1. Rb5Ge2O6 [C2/c]: DFT-r2SCAN V/N 22.8 Å³/atom
2. CdZnGe2As4 [I-4]: DFT-r2SCAN V/N 23.9 Å³/atom
3. LuGdO3 [Ia-3], chemically disordered alloy: DFT-r2SCAN V/N 14.8 Å³/atom
4. MnxCo1−xB (x = 0.5) [Pnma], chemically disordered alloy: DFT-r2SCAN V/N 8.0 Å³/atom
5. La3Mg2Au3Tl [Amm2]: DFT-r2SCAN V/N 25.6 Å³/atom
6. LuNixCo1−xO3 (x = 0.75) [Pnma], chemically disordered alloy: r2SCAN+U V/N 10.2 Å³/atom
7. Sr3(BO3)2 [R-3c]: DFT-r2SCAN V/N 13.5 Å³/atom; vs observed: volume = 13.48 Å³/atom (diffraction)
8. Hf3.75Ti1.25Si4 [P41212], chemically disordered alloy: DFT-r2SCAN V/N 17.1 Å³/atom
9. PtGeTe4 [C2/m]: r2SCAN+rVV10 V/N 26.1 Å³/atom
10. SrxBa1−xGd2O4 (x = 0.25) [Pnma], chemically disordered alloy: DFT-r2SCAN V/N 15.9 Å³/atom
11. Na4Pt3TiO8 [C2/m]: DFT-r2SCAN V/N 12.1 Å³/atom
12. (TixZr1−x)2S (x = 0.25) [Pnnm], chemically disordered alloy: DFT-r2SCAN V/N 17.7 Å³/atom
13. Mg3IrO6 [R-3]: DFT-r2SCAN V/N 10.8 Å³/atom
14. YMn7O12 [Im-3]: DFT-r2SCAN V/N 10.1 Å³/atom
15. YPt2Sn [P63/mmc]: DFT-r2SCAN V/N 20.2 Å³/atom
16. Ba2Rh2Zn [R-3m]: r2SCAN+rVV10 V/N 32.4 Å³/atom